First-principles data

InSbTe₃ (P2₁/m, no. 11)
functional: r²SCAN+rVV10
volume: 32.2 A^3/atom

CaZnGe (P6₃/mmc, no. 194)
functional: r2SCAN
volume: 21.9 A^3/atom

Ga₂SeO₆ (P4₂/mnm, no. 136)
functional: r²SCAN+rVV10
volume: 9.6 A^3/atom

SbAsTeSe₂ (R3m, no. 160)
functional: r²SCAN+rVV10
volume: 26.8 A^3/atom

La₁₇Sc₆MoO₃₆ (P1, no. 1)
functional: HSE06
volume: 16.1 A^3/atom

Ca6N2Te3 (R-3c)
functional: r²SCAN+rVV10
volume: 24.6 A^3/atom

WMnPt₆ (P4/mmm, no. 123)
functional: r2SCAN
volume: 15.2 A^3/atom

MgGa (I41/a)
functional: r2SCAN
volume: 19.0 A^3/atom
measured: volume 19.16 Å³/atom (diffraction)

NaSn₃As₃ (Pmc2₁, no. 26)
functional: r²SCAN+rVV10
volume: 28.3 A^3/atom

ZnSiAsP (I212121)
functional: r²SCAN+rVV10
volume: 20.0 A^3/atom

K2Ti4O9 (C2/m)
functional: HSE06
volume: 13.4 A^3/atom

CdCN₂ (I-42d, no. 122)
functional: r2SCAN
volume: 16.7 A^3/atom
measured: CdCN2 (R-3m): volume 13.10 Å³/atom (diffraction)

PrNi2GeP (P4/nmm)
functional: r2SCAN
volume: 16.1 A^3/atom

TiTaN₂ (P4/mmm, no. 123)
functional: r²SCAN+rVV10
volume: 10.0 A^3/atom

zinc-blende GaSb, no spin
functional: r²SCAN+rVV10
volume: 28.5 A^3/atom

MnZr₂₄W₇N₄₈ (Cm, no. 8)
functional: r2SCAN
volume: 12.4 A^3/atom